At the PBEsol+D3(BJ) level, the (110) surface of β-SbO2 [C2/c] (7.9 Å film) shows a surface energy of 1.55 J/m2.

According to vdW-DF-cx, a sheet of GaIn$_3$Se$_3$S has an ionization energy of 6.05 eV.

At the revPBE level, a sheet of Ge$_3$H (bromine replacing the outermost hydrogen) shows an ionization energy of 5.28 eV.

According to r2SCAN, NaLaZr2O6 [Imm2] (remark: doubtful) has a hole mass (harmonic mean over directions) of 1.948 m_e.

At the LDA level, tetragonal PbSn$_3$SeS$_3$ [P4/mmm, tetragonal] shows an energy of formation of -0.47 eV/atom.

At the PET-MAD-S 1.6+D3(BJ) (machine-learned potential) level, a sheet of hexagonal In$_2$SeS [P6$_3$mc, hexagonal] (2L) shows a cleavage energy of 0.31 J/m2.

At the WC level, the Cu$_{i}^{0}$ defect in rhombohedral ZnHgSeTe [R3m, rhombohedral] (28-atom simulation cell, with respect to the elemental phases) (remark: doubtful: it includes the strain energy of another functional's geometry) shows a defect formation energy of 1.01 eV.

At the PBE level, Ga2NP [P3m1] shows an energy of formation of -0.18 eV/atom.

According to LDA, the (010) surface of monoclinic Ge$_2$Sb$_2$Te$_5$ [Cm, monoclinic] (6.0 Å slab) has a calculated smallest direct gap of 0.707 eV. When bulk Ge2Sb2Te5 (alloy, P-3m1) is measured, the optical gap is 0.5 eV (optical absorption edge).

At the PBE level, rhombohedral NbTaC$_2$ [R$\bar{3}$m, rhombohedral] shows a lattice constant a of 3.169 Å, a lattice constant c of 15.53 Å, a density of 10.99 g/cm³, a mean distance to the nearest neighbour of 2.235 Å and a shortest distance between two atoms of 2.230 Å.

At the SevenNet-l3i5 (machine-learned potential) level, the (110) surface of orthorhombic CuPt$_2$Co [Pmmm, orthorhombic] (8.6 Å slab) shows a surface energy of 1.61 J/m2.

At the PBEsol level, the (010) surface of orthorhombic Nb$_6$AsP$_5$ [Imm2, orthorhombic] (5.0 Å slab) shows a mean distance to the nearest neighbour of 2.463 Å, a distance between the film's outermost nuclei of 3.383 Å and a shortest distance between two atoms of 2.445 Å.